DFT results

VOF in Pmmn by SevenNet-l3i5+D3(BJ) (machine-learned potential) -> volume 11.6 Å³/atom
NaLi2Rh3O6 in C2/m by r2SCAN -> volume 9.9 Å³/atom
CsKF2 in P4/mmm by LDA -> volume 21.4 Å³/atom
Ta2SiC in P4/mmm, no. 123 by r2SCAN -> volume 14.0 Å³/atom
Mg6SiSnGe in Imm2 by PBE+D3(BJ) -> volume 22.5 Å³/atom
beta-W-type Nb3In by PBE -> volume 18.8 Å³/atom [experiment: volume 18.64 Å³/atom (diffraction)]
BaNCSCl in P21/m by PBEsol -> volume 22.6 Å³/atom [experiment: volume 23.32 Å³/atom (diffraction)]
Rb4PbCl6 in R-3c, no. 167 by PET-MAD-S 1.6+D3(BJ) (machine-learned potential) -> volume 33.0 Å³/atom
ordered Cd0.75Hg0.25Te in P-43m, no. 215 by Stillinger-Weber (force field) -> volume 33.9 Å³/atom
zincblende GaSb by PBEsol -> volume 28.6 Å³/atom
Si3GeSn2 in Imm2, no. 44 by MACE-MPA-0 (machine-learned potential) -> volume 25.3 Å³/atom
Si4GeC3 in P-43m, no. 215 by PBE+D2 -> volume 12.6 Å³/atom
TaW2 in Fmmm by PBEsol -> volume 16.2 Å³/atom
PdTaNbS6 in Cm, no. 8 by PBE+D3(BJ) -> volume 18.5 Å³/atom
Pd2PtCo3O6 in C2/m, no. 12 by PET-OMAD-S (machine-learned potential) -> volume 10.1 Å³/atom
Hf2ZrTiO8 in C222 by PBEsol+U -> volume 13.4 Å³/atom